{"compound": "niobium nitride", "space_group": "#225", "method": "GGA-PBEsol", "mean atomic volume [Å^3/atom]": 11, "experimental value": "volume 10.57 Å³/atom (diffraction)"}
{"compound": "LaAgLi", "space_group": "P-6m2", "method": "vdW-DF", "mean atomic volume [Å^3/atom]": 26}